* NbMo3 (Cmmm): DFT-PBE Poisson's ratio νH in the Hill approximation 0.311, polycrystalline longitudinal sound velocity 6.200 km/s, S-wave velocity of the polycrystalline material 3.246 km/s, elastic-constant Debye temperature TD 426.2 K
* cubic SrSnO3: PET-OMat-S (machine-learned potential) volume per atom 13.9 Å^3/atom; vs expt.: SrSnO3 (Pnma): volume 13.13 Å³/atom (diffraction)
* ordered Cd0.25Zn0.75O (Cm), +2% biaxial strain in the (100) plane, other dimensions held: HSE06@PBE calculated electronic band gap 1.89 eV; vs expt.: Cd0.25Zn0.75O (alloy, P63mc): band gap 2.46 eV (film, near-band-edge luminescence)
* ordered W0.5Mo0.5O3 (P4cc), -1% biaxial strain in the (001) plane: DFT (LDA) (remark: doubtful: it includes the strain energy of another functional's geometry) strain energy per atom -0.926 meV/atom
* ordered In0.75Ga0.25Se0.75S0.25 (P3m1), at 4 GPa: DFT (LDA) volume per atom 24.1 Å^3/atom
* ordered InTe0.25Se0.25S0.5 (P3m1), P3m1 order with 12% unlike pairs: PBE+D3(BJ) formation enthalpy -0.45 eV/atom
* Ru2Si (P63/mmc): PET-OMat-S (machine-learned potential) volume per atom 13.4 Å^3/atom
* PbAl2ZrO6 (P4/mmm): SevenNet-0+D3(BJ) (machine-learned potential) lowest q = 0 optical phonon frequency ν_opt (minus sign if imaginary) -220.5 1/cm
* ordered GeS0.5Se0.5 (P4/mmm): PET-OMAD-S (machine-learned potential) GH 34.93 GPa, VRH-averaged elastic modulus E 88.88 GPa, stiffness matrix element C11 110.5 GPa, stiffness matrix element C12 72.09 GPa, stiffness matrix element C13 12.57 GPa, stiffness matrix element C33 169.9 GPa
* WSSe (P-3m1), -0.75% uniaxial strain along [11-20]: PBE+D3(BJ) strain energy per atom 0.715 meV/atom, uniaxial stress (tension positive) -1.620 GPa
* Si5Ge2CSn2 (Imm2): DFT-r2SCAN calculated electronic band gap 0.00 eV
* SrSnO2 (P21/m): DFT-PBEsol hole eff. mass (directional harmonic avg.) 2.958 m_0